First-principles data

Compound, Symmetry, Case, measured, Theory, Remark, Result
monoclinic ZrHfSe2Te2, "P2/m, No. 10", in the ZrTiSe2Te2 lattice, -, r2SCAN+D3(BJ), without LO-TO splitting, top zone-centre optical mode 244 cm-1
hexagonal titanium monoselenide, "P63/mmc, No. 194", "ε_[0001] = +1%, uniaxial", unstrained TiSe (P63/mmc): volume 17.06 Å³/atom (diffraction), HSE, -, cell volume per atom 16.7 Å³/atom